Calculated properties

| crystal | symmetry | functional | atomic volume [Å³/atom] | experimental value |
|---|---|---|---|---|
| magnesium nickel oxide (Mg3NiO4) | Pm-3m | r²SCAN+U+rVV10 | 9.2 | - |
| scandium telluride (Sc11Te16) | P2/m | r²SCAN+rVV10 | 29.2 | - |
| Cu-Au compound Cu2Au5 | C2/c | r2SCAN | 16.0 | - |
| Sr-Ni-Cu compound SrNiCu | Imma | r²SCAN+rVV10 | 17.3 | - |
| NaTa4Ni20Cu4Te4 | I4/mmm | r²SCAN+rVV10 | 14.6 | - |
| La3Bi9O16(NO3)4 | Pmm2 | HSE06 | 14.8 | - |
| barium cobalt oxide (Ba3CoO5) | P4/ncc | r²SCAN+rVV10 | 16.9 | - |
| TcSi15N31F | R3 | r2SCAN | 7.5 | - |
| praseodymium osmium iodide (Pr2Os2I) | P63/mmc | r²SCAN+rVV10 | 27.9 | - |
| zirconium oxide (ZrO2) | P42/nmc | PBE0 | 11.2 | volume 11.16 Å³/atom (diffraction) |
| zinc titanium ruthenium oxide (Zn15Ti16RuO48) | R3 | HSEsol | 10.0 | - |
| Li-Pt-Ag-Sn compound Li4PtAg4Sn3 | P31m | r2SCAN | 17.4 | - |